DFT results

r2SCAN+rVV10 predicts that Ba2IrNiO6 (Fm-3m) (+2% biaxial strain in the (001) plane) has a volume of 13.1 Å3/atom.
PET-OMat-S (machine-learned potential) predicts that LiNbSO6 (#146) (remark: without LO-TO splitting) has a highest-frequency Γ mode without LO–TO splitting of 894 cm^-1.
DFT-PBEsol gives W4Nb3Mo (Cm) (-0.75% biaxial strain in the (001) plane) an electronic density of states near the Fermi level (within about 0.2 eV) of 0.465 states/eV per atom, a strain energy of 2.351 meV per atom and an avg. in-plane stress (+ = tension) of -3.019 GPa.
DFT-r2SCAN gives MgHg5Se4Te2 (#156) (+2% (0001) biaxial strain) a lowest Γ-point phonon frequency excluding acoustic modes (imaginary reported as negative) of 15.10 cm^-1.
HSE12 gives Pb2WO5 (#15) an electron effective mass of 0.53 m0.
DFT-PBEsol gives NaAuO2 (#63) a lowest Γ-point phonon frequency excluding acoustic modes (imaginary reported as negative) of 70.11 cm^-1, a mean phonon thermal conductivity κph at a temperature of 300 K of 4.808 W/m·K and an average lattice thermal conductivity of the isotopically pure crystal at room temperature of 4.814 W/m·K.
WC gives CaMg2Bi2 (#164) a volume of 29.6 Å3/atom. As measured, it has a volume of 29.76 Å³/atom (diffraction).
SOGGA predicts that trigonal BaSi2 (P-3m1) (-1.5% biaxial strain in the (10-10) plane) (remark: without LO-TO splitting) has a highest-frequency Γ mode without LO–TO splitting of 445 cm^-1. Measurements on BaSi2 (orthorhombic, Pnma) find a highest zone-centre phonon of 486 cm⁻¹ (film, Raman microscopy).
PET-OMat-S (machine-learned potential) gives MgAl4As4Se (#160) (remark: without LO-TO splitting) a highest-frequency Γ mode without LO–TO splitting of 379 cm^-1.
DFT-PBEsol predicts that HfTiW4 (#216) has an E_form of -0.05 eV/atom.
GFN1-xTB (tight binding) predicts that Pb4SnTe5 (#12) has a lowest Γ-point phonon frequency excluding acoustic modes (imaginary reported as negative) of 46.65 cm^-1.
PET-OMat-S (machine-learned potential) predicts that LiAlI4 (I-4) has a volume of 44.9 Å3/atom.